DFT results

formula; space group; case; experiment; theory; remark; result
wurtzite GeC; P63mc; (10-10) surface, 14.0 Å film, hydrogen-capped; -; HSE06@PBE; -; calculated band gap 3.43 eV
CoNiSi (100); Pnma; t_film = 9.8 Å; -; PBEsol; -; work function 4.45 eV
SnGe3Si2N8; Pm; Al_Ge (site 2 of 3), site fraction 1/6; -; r2SCAN; -; "lattice constant a 8.037 Å; lattice constant b 3.075 Å; lattice constant c 8.081 Å; mean distance from the doped site to its 4 nearest neighbours 1.822 Å; change in volume per atom 0.598 %"
copper(II) oxide (101); P42/mmc; t_film = 5.1 Å; -; WC; -; density of states within about 0.2 eV of the Fermi level 0.650 states/eV per atom
InGaAl2Sb4 (010); Cm; t_film = 4.4 Å; -; LAK; doubtful: it includes the strain energy of another functional's geometry; surface energy 0.45 J/m²
wurtzite aluminum arsenide (11-20); P63mc; t_film = 8.0 Å; bulk AlAs (zincblende, F-43m): smallest direct gap 3.03 eV (300 K, excitonic gap, photoluminescence); HSE06; -; calculated smallest direct gap 2.350 eV
TaSbO5; Cc; -; -; PBE; -; formation energy -2.07 eV per atom
GaAlAs2; R3m; neutral Ga_i, vs. pure elements, 32 atoms/cell; -; PET-OMat-S (machine-learned potential); -; formation energy 2.69 eV
lithium calcium silicate; I-42m; neutral Ca_Li, 32-atom supercell; -; rSCAN; -; "net spin moment of the cell 1 μB; largest spin moment on one atom 0.217 μB"
TiPtSi2 (100); Pmn21; t_film = 8.1 Å; -; PBEsol; doubtful: it includes the strain energy of another functional's geometry; surface energy 1.34 J/m²
Pb2LaNbS5O; Pmm2; -; -; MACE-MPA-0 (machine-learned potential); -; formation energy -1.13 eV per atom
PdNi3; P4/mmm; -; -; PBE; -; "density of states within about 0.4 eV of the Fermi level 1.543 states/eV per atom; largest spin moment on one atom 0.755 μB"
SbOBr; P4/nmm; -; -; HSE06; -; calculated smallest direct gap 2.824 eV
pyrite copper disulfide (001); -; t_film = 5.7 Å; -; PBEsol; -; density of states within about 0.2 eV of the Fermi level 0.826 states/eV per atom
Cu2As; P4/nmm; -; -; WC; -; density of states within about 0.4 eV of the Fermi level 0.323 states/eV per atom
Li2FCl (11-20); P3m1; t_film = 7.1 Å; -; PBE; -; electron affinity 1.67 eV
In2Ga2SSe3; P3m1; -; -; MS2; -; "calculated widest gap near the Fermi level 0.962 eV; calculated gap between filled and empty levels 0.962 eV"
TiHfNbC3; P3m1; N_C (next to 3 Hf and 3 Nb), 16.7% N substitution; -; PBE; -; density of states within about 0.4 eV of the Fermi level 0.273 states/eV per atom
WMoS2Se2; Pm; ultrathin sheet, 2-layer; WMoS2Se2 (alloy, P63/mmc): optical gap 1.74 eV (nanostructure, UV-Vis absorbance); HSE06@PBE; -; calculated band gap 1.35 eV
Y2C2IBr; Cm; ultrathin sheet, 2-layer; -; LDA; -; density of states within about 0.2 eV of the Fermi level 0.278 states/eV per atom
FeB-type TiSi; Pnma; neutral Ti vacancy, 32-atom cell; -; PBEsol; -; density of states within about 0.4 eV of the Fermi level 0.491 states/eV per atom
CuAu-type NaBi (110); -; t_film = 14.4 Å; -; PBEsol; -; work function 3.17 eV
Nb4SiTe4; Pbam; ultrathin sheet, 2-layer; -; PBE+D3(BJ); -; calculated band gap 0.00 eV
spinel zinc orthostannate; -; -; -; r2SCAN; -; "calculated widest gap near the Fermi level 1.109 eV; calculated gap between filled and empty levels 1.109 eV"
4H-SnS2; P63mc; sheet, 3 layers; SnS2 (P-3m1): ionisation energy 6.44 eV (single crystal, 300 K, slight surface contamination, possible band bending, XPS); PBEsol+D3(BJ); doubtful; ionization potential 6.51 eV
titanium (110); Fm-3m; t_film = 10.0 Å; Ti (phase not stated): mean surface energy 1.7 J/m² (high temperature, printed temperature unit doubtful); MEAM (force field); -; surface energy 2.27 J/m²
β-tin(IV) nitride (0001); P63/m; t_film = 3.5 Å; -; PBE+D3; -; electron affinity 4.91 eV
tetradymite-type Sb2SeTe2; -; ultrathin sheet, 2-layer; -; LDA; -; electron affinity 4.66 eV
AlGa3As3P; R3m; -; -; GFN1-xTB (tight binding); -; volume 23.0 Å³ per atom
WTi5C6; P-1; Cl substituting for C (next to 4 Ti and 2 W), 1 in 18; -; PET-MAD-S 1.6 (machine-learned potential); -; substitution energy 0.98 eV
thallium gallium sulfide; P3m1; ultrathin sheet, 2-layer; -; LDA; doubtful; ionization potential 6.73 eV
rhombohedral tungsten disulphide; -; ultrathin sheet, 1L nanosheet; WS2 (R3m): ionisation energy 5.74 eV (film, 1 layer); PBE; -; ionization potential 5.68 eV